revPBE run on B1 PbTe finished: Voigt–Reuss–Hill shear modulus = 22.81 GPa, E_VRH = 56.35 GPa, elastic constant C11 = 95.10 GPa, elastic constant C12 = 5.60 GPa, elastic constant C44 = 14.01 GPa, ν_VRH = 0.235; vs experiment: shear modulus 21.1 GPa (300 K, ultrasonic pulse-echo), Young's modulus 58 GPa, C11 107.95 GPa (single crystal, 303.2 K), C12 7.7 GPa (altaite, 298 K), C44 13.22 GPa (single crystal, 300 K), Poisson's ratio 0.28 (rock salt, ultrasonic sound velocity)
SevenNet-0 (machine-learned potential) run on Mg3GaN (magnesium gallium nitride) in No. 221 finished: Voigt–Reuss–Hill shear modulus = 20.03 GPa, E_VRH = 53.65 GPa, elastic constant C11 = 70.97 GPa, elastic constant C12 = 47.97 GPa, elastic constant C44 = 29.04 GPa, ν_VRH = 0.339
PET-OMat-S (machine-learned potential) run on Al7P3Sb4 in Imm2 finished: Voigt–Reuss–Hill shear modulus = 33.33 GPa, E_VRH = 84.37 GPa
SevenNet-l3i5 (machine-learned potential) run on HfNbO4 (hafnium niobium oxide) in No. 166 finished: Voigt–Reuss–Hill shear modulus = 79.66 GPa, E_VRH = 215.6 GPa, elastic constant C11 = 346.3 GPa, elastic constant C12 = 180.9 GPa, elastic constant C13 = 210.9 GPa, elastic constant C33 = 305.3 GPa
AM05 run on NaBr (sodium bromide) in No. 194, started as wurtzite finished: Voigt–Reuss–Hill shear modulus = 4.40 GPa, E_VRH = 12.02 GPa, energy relative to the CsCl-type phase = -114.7 meV per atom, ν_VRH = 0.366; vs experiment: NaBr (Fm-3m): shear modulus 11.6 GPa, Young's modulus 29 GPa, Poisson's ratio 0.264 (isotropic average of measured elastic constants)
DFT-PBEsol run on ordered GaP0.5Sb0.5 in No. 115, on the lattice of In2PSb (remark: doubtful) finished: Voigt–Reuss–Hill shear modulus = 26.20 GPa, E_VRH = 49.90 GPa, elastic constant C11 = 53.29 GPa, elastic constant C12 = -2.79 GPa, elastic constant C13 = -2.04 GPa, elastic constant C33 = 44.33 GPa
MACE-MPA-0 (machine-learned potential) run on Sc-Mn-Co compound ScMnCo in No. 38 finished: Voigt–Reuss–Hill shear modulus = 51.70 GPa, E_VRH = 137.5 GPa, ν_VRH = 0.330, polycrystalline longitudinal sound velocity = 5.672 km/s, aggregate shear-wave velocity VS = 2.858 km/s, Debye temperature derived from elastic moduli = 396.9 K
DFT-PBEsol run on zinc-blende CdS finished: Voigt–Reuss–Hill shear modulus = 17.66 GPa, E_VRH = 48.39 GPa, elastic constant C11 = 74.75 GPa, elastic constant C12 = 55.54 GPa, elastic constant C44 = 26.53 GPa; vs experiment: CdS (hexagonal, P63mc): shear modulus 15 GPa (293 K, polycrystal average from single-crystal data), Young's modulus 42 GPa (293 K, polycrystal average from single-crystal data)
PET-OMAD-S+D3(BJ) (machine-learned potential) run on BiSbSe2Te in No. 160 finished: Voigt–Reuss–Hill shear modulus = 23.40 GPa, E_VRH = 60.35 GPa, elastic constant C11 = 81.48 GPa, elastic constant C12 = 27.04 GPa, elastic constant C13 = 37.45 GPa, elastic constant C33 = 63.43 GPa
PET-OMat-S (machine-learned potential) run on V4Ni4SnSi3 in P-43m finished: Voigt–Reuss–Hill shear modulus = 73.72 GPa, E_VRH = 190.6 GPa, elastic constant C11 = 240.6 GPa, elastic constant C12 = 109.6 GPa, elastic constant C44 = 79.76 GPa, ν_VRH = 0.293
SevenNet-0 (machine-learned potential) run on LaSiGeTaO8 in No. 119 finished: Voigt–Reuss–Hill shear modulus = 30.60 GPa, E_VRH = 86.37 GPa, elastic constant C11 = 262.7 GPa, elastic constant C12 = 71.70 GPa, elastic constant C13 = 110.0 GPa, elastic constant C33 = 392.4 GPa
PET-OMat-S (machine-learned potential) run on PdIrSi (palladium iridium silicide) in No. 189 finished: Voigt–Reuss–Hill shear modulus = 49.12 GPa, E_VRH = 136.8 GPa, elastic constant C11 = 285.2 GPa, elastic constant C12 = 236.4 GPa, elastic constant C13 = 163.2 GPa, elastic constant C33 = 242.4 GPa